Simulation summary

r2SCAN+D3 predicts that tenorite (CuO) (remark: the highest polar mode's) has a TO phonon at Γ of 544 cm⁻¹.

PBE predicts that Cu3Au-type CrPt3 has a lattice constant a of 3.914 Å. Measurements on it find a = 3.874 Å (quoted Cr-Cr distance along the cube edge).

MS2 predicts that scheelite HfGeO4 has an elastic constant C33 of 352 GPa, an elastic constant C44 of 81.8 GPa and an elastic constant C66 of 105 GPa.

r2SCAN+rVV10 predicts that HgSb4S8 in C2/c has a formation energy of -0.29 eV per atom.